rock-salt LiI: theory against experiment

Longitudinal speed of sound: calculated: r²SCAN 3.088 km/s; PBE+D3(BJ) 3.293 km/s; LDA 3.276 km/s; r2SCAN+rVV10 3.2 km/s; PET-MAD-S 1.6 (machine-learned potential) 3.152 km/s; PBEsol 3.145 km/s; PBE 2.991 km/s; PET-OMAD-S (machine-learned potential) 3.102 km/s; MACE-MPA-0 (machine-learned potential) 2.979 km/s; SCAN 3.19 km/s | expt.: 2.846 km/s (isotropic speed); 2.844 km/s (NaCl structure, polycrystal, derived from elastic constants and density, VRH average); 2.85 km/s (298 K)
Shear modulus: calculated: r²SCAN 13.92 GPa; PBE+D3(BJ) 17.06 GPa; PET-MAD-S 1.6 (machine-learned potential) 15.06 GPa; MS2 14.7 GPa; HSEsol 14.7 GPa; vdW-DF-cx 15.4 GPa; PBE0 13.1 GPa; HSE06 12.9 GPa; PBE 12.41 GPa; BLYP 8.27 GPa; LDA 17.15 GPa; PBE+D3 17 GPa; PBEsol 15.06 GPa; revPBE 10.3 GPa | expt.: 10.89 GPa (rock salt, single crystal, 295 K, Hill average of single-crystal constants, ultrasonic pulse)
Band gap: calculated: PBE 4.25 eV; GW (G0W0 from PBE) 5.97 eV; PBE0 6.02 eV; HSE06 5.30 eV; r²SCAN 5.01 eV; vdW-DF3-opt2 4.33 eV; revPBE+D3 4.46 eV; mBJ 5.38 eV; optB86b-vdW 4.40 eV; GW (G0W0 from PBEsol) 5.92 eV; TPSS 4.43 eV; vdW-DF-cx 4.38 eV; PBEsol 4.31 eV; GW (G0W0 from LDA) 6.11 eV | expt.: 6.1 eV (rock salt, mostly low-temperature values)
Thermal expansion at 300 K: calculated: LDA 41.62 10⁻⁶/K; PBEsol 45.78 10⁻⁶/K; PET-OMAD-S (machine-learned potential) 36.71 10⁻⁶/K | expt.: 59 10⁻⁶/K (NaCl structure, 298 K, dilatometer); 59.4 10⁻⁶/K (300 K); 58 10⁻⁶/K (273 K); 59.3 10⁻⁶/K (298 K)
Static dielectric constant: calculated: r2SCAN+D4 17; PBE+D3 13.5; r2SCANh 19.3; HSE06+D3 12.5; LDA 13.12; PBE0 21.2; HSEsol 15.8; revPBE+D3 11.6; r2SCAN+D3 15.1; r²SCAN 18.57; r2SCAN+rVV10 13.7; PBEsol 13.71; PBE 21.24; HSE06 22.4 | expt.: 16.85
Melting point: calculated: r²SCAN 574.2 K | expt.: 742 K (evaluated literature value); 460 °C, or 733 K; 469.2 °C, or 742.3 K (thermal analysis)